Computed values

Calculations on TbMg(100) (Pm-3m)/BeS(110) (F-43m) with r2SCAN+rVV10 with HSE06 band edges (remark: this method failed a lab check: a barrier's change between two metals on one substrate; 4f levels left out) yield a barrier height ΦBn of 0.927 eV and a barrier height ΦBp of 3.15 eV.
With HSE06 + spin-orbit coupling, we obtain for the InGaAs (25% In)–GaAsSb (43.75% Sb) heterointerface, (001) orientation, at the in-plane lattice constant of GaAs0.5625Sb0.4375 a conduction band discontinuity ΔEc (positive if higher in GaAs0.5625Sb0.4375) of 0.343 eV, a valence band discontinuity ΔEv (positive if higher in In0.25Ga0.75As) of -0.274 eV, a calculated band gap Eg of In0.25Ga0.75As of 0.689 eV and a calculated band gap Eg of GaAs0.5625Sb0.4375 of 0.758 eV.
Calculations on a GaSb(100) (F-43m)/ZnAl2Te4(100) (I-4) junction with r2SCAN+rVV10 with HSE06 band edges yield a valence band discontinuity ΔEv (positive if higher in GaSb) of 0.898 eV and a conduction band discontinuity ΔEc (positive if higher in GaSb) of -0.684 eV.
With r2SCAN+rVV10, we obtain for Fm-3m Rb2O(110) on I-42d CuInSe2(110) a work per unit area to separate the interface into two free surfaces of 1.11 J m⁻², a minimum interfacial distance of 2.00 Å and an interfacial dipole energy of -2.58 eV.
Calculations on a KMnF3(100) (Pm-3m)/BaSnO3(100) (Pm-3m) junction with r2SCAN+rVV10 with HSE06 band edges yield a valence band discontinuity ΔEv (positive if higher in KMnF3) of 0.608 eV and a conduction band discontinuity ΔEc (positive if higher in KMnF3) of 3.10 eV.
With HSE06 with r2SCAN's spin-orbit shift, we obtain for a ScOBr/InSe van der Waals heterostructure a calculated band gap Eg of InSe of 2.39 eV and a calculated band gap Eg of ScOBr of 4.83 eV.
With r2SCAN+rVV10 with HSE06 band edges, we obtain for Fm-3m LiF(100) on I4/mmm SnF4(001) a valence band discontinuity ΔEv (positive if higher in LiF) of 3.42 eV and a conduction band discontinuity ΔEc (positive if higher in LiF) of 9.73 eV.
Calculations on rock-salt HfN (space group Fm-3m) with r2SCAN yield an elastic shear modulus of 166 GPa and a Young's modulus (Y) of 416 GPa. In the lab, it shows a shear modulus of 141 GPa (isotropic average) and a Young's modulus of 420 GPa (ceramic, 298 K, 5% porosity).
Calculations on NdB6(111) (Pm-3m)/Mo2N(001) (I41/amd) with r2SCAN+rVV10 yield a work per unit area to separate the interface into two free surfaces of 2.31 J m⁻², a minimum interfacial distance of 1.58 Å and a work function difference (NdB6 minus Mo2N) of 0.293 eV.
With r2SCAN+rVV10 with HSE06 band edges, we obtain for Fd-3m YIr2(110) on Pnma ScAlO3(001) (remark: this method failed a lab check: a barrier's change between two metals on one substrate) a barrier height ΦBn of 2.73 eV and a barrier height ΦBp of 3.80 eV.
Calculations on SnF4(001) (I4/mmm)/SrTiO3(100) (Pm-3m) with r2SCAN+rVV10 yield a work per unit area to separate the interface into two free surfaces of 0.630 J m⁻² and a minimum interfacial distance of 2.50 Å.
With r2SCAN+rVV10 with HSE06 band edges, we obtain for a GaAs(111)B (F-43m)/SnSe(100) (Pnma) junction a valence band discontinuity ΔEv (positive if higher in GaAs) of 0.426 eV and a conduction band discontinuity ΔEc (positive if higher in GaAs) of 0.749 eV.
With r2SCAN, we obtain for the InGaAs2(001)/Gd interface an interfacial energy of -3.56 J m⁻².
With r2SCAN+rVV10 with HSE06 band edges, we obtain for TiSe2(0001) (P-3m1)/Cu2GeS3(010) (Cc), coincidence cell 2 (remark: this method failed a lab check: a barrier's change between two metals on one substrate) a barrier height ΦBn of 0.618 eV and a barrier height ΦBp of 0.612 eV.
With r2SCAN+rVV10 with HSE06 band edges, we obtain for a PtSTe/HfNCl van der Waals heterostructure (remark: this method failed a lab check: barrier for holes) a valence band discontinuity ΔEv (positive if higher in HfNCl) of -2.54 eV.
With r2SCAN+rVV10 with HSE06 band edges, we obtain for Au(111) (Fm-3m)/NdAlO3(11-20) (R-3c) (remark: this method failed a lab check: a barrier's change between two metals on one substrate; 4f levels left out) a barrier height ΦBn of 2.32 eV and a barrier height ΦBp of 3.36 eV.
With r2SCAN+rVV10, we obtain for Rh2O3(100) (Pbcn)/SrWO4(001) (I41/a) a work per unit area to separate the interface into two free surfaces of 1.92 J m⁻², a minimum interfacial distance of 2.04 Å and an interfacial dipole energy of 0.415 eV.
With r2SCAN+rVV10, we obtain for Pnma SnSe(100) on P42/mnm SnO2(100), fit 2 a work per unit area to separate the interface into two free surfaces of 0.480 J m⁻², a minimum interfacial distance of 2.42 Å and an interfacial dipole energy of -1.16 eV.
Calculations on YSi(010) (Cmcm)/La3TaO7(001) (Cmcm) with r2SCAN+rVV10 (remark: this method failed a lab check: work of separation) yield a work per unit area to separate the interface into two free surfaces of 1.81 J m⁻².
With r2SCAN+rVV10 with HSE06 band edges, we obtain for Ti2N(111) (P42/mnm)/GaF3(10-14) (R-3c) (remark: this method failed a lab check: a barrier's change between two metals on one substrate) a barrier height ΦBn of 0.561 eV and a barrier height ΦBp of 7.20 eV.
With HSE06 + spin-orbit coupling, we obtain for Si0.15625Ge0.84375/Si0.03125Ge0.96875 on Si0.3125Ge0.6875(001) a conduction band discontinuity ΔEc (positive if higher in Si0.03125Ge0.96875) of -0.0214 eV, a valence band discontinuity ΔEv (positive if higher in Si0.15625Ge0.84375) of -0.129 eV, a calculated band gap Eg of Si0.15625Ge0.84375 of 0.884 eV and a calculated band gap Eg of Si0.03125Ge0.96875 of 0.734 eV.
With r2SCAN+rVV10, we obtain for P-6m2 WC(10-10) on F-43m AlSb(100), fit 2 a minimum interfacial distance of 2.09 Å and an interfacial dipole energy of 0.151 eV.
With r2SCAN, we obtain for monoclinic ZnWO4 a volume per atom of 11.0 Å³/atom. In the lab, it shows a volume of 11.03 Å³/atom (diffraction).
Calculations on the AlGaAs (50% Al)–AlGaAs (93.75% Al) heterointerface, (001) orientation, at the in-plane lattice constant of Al0.5Ga0.5As with HSE06 + spin-orbit coupling yield a conduction band discontinuity ΔEc (positive if higher in Al0.9375Ga0.0625As) of -0.231 eV, a valence band discontinuity ΔEv (positive if higher in Al0.5Ga0.5As) of 0.255 eV, a calculated band gap Eg of Al0.5Ga0.5As of 1.96 eV and a calculated band gap Eg of Al0.9375Ga0.0625As of 1.98 eV.
Calculations on arsenopyrite-type FeAsTe(100) (no spin) with r2SCAN yield a surface energy σ of 0.82 J m⁻².
With r2SCAN+rVV10, we obtain for Pt(110) (Fm-3m)/La2BiO2(103) (I4/mmm), coincidence cell 3 a work per unit area to separate the interface into two free surfaces of 2.35 J m⁻², a minimum interfacial distance of 2.09 Å and a work function difference (Pt minus La2BiO2) of 1.86 eV.
Calculations on Na3Sb(0001) (P63/mmc)/MoTe2(0001) (P63/mmc) with r2SCAN+rVV10 yield a work per unit area to separate the interface into two free surfaces of 0.318 J m⁻², a minimum interfacial distance of 3.17 Å and an interfacial dipole energy of -1.16 eV.
With r2SCAN+rVV10, we obtain for Ti(0001) (P63/mmc)/YScO3(100) (Pnma) (remark: this method failed a lab check: work of separation) a work per unit area to separate the interface into two free surfaces of 2.42 J m⁻².
With r2SCAN+rVV10, we obtain for Cmcm YSi(111) on R-3m Sr3V2O8(01-15) (remark: this method failed a lab check: work of separation) a work per unit area to separate the interface into two free surfaces of 1.22 J m⁻².
Calculations on Fm-3m HfN(100) on Pnma TiSi(210) with r2SCAN+rVV10 yield a work per unit area to separate the interface into two free surfaces of 2.17 J m⁻², a minimum interfacial distance of 2.46 Å and a work function difference (HfN minus TiSi) of -2.27 eV.
Calculations on Ga4SnO8 (space group C2/m, monoclinic) with HSE06 with spin-orbit coupling where it matters, at 300 K yield an electron density-of-states effective mass (HSE06) of 0.29 mₑ.
With HSE06 with r2SCAN's spin-orbit shift, we obtain for a WTeS/TeO2 van der Waals heterostructure a calculated band gap Eg of TeO2 of 3.67 eV and a calculated band gap Eg of WTeS of 1.65 eV.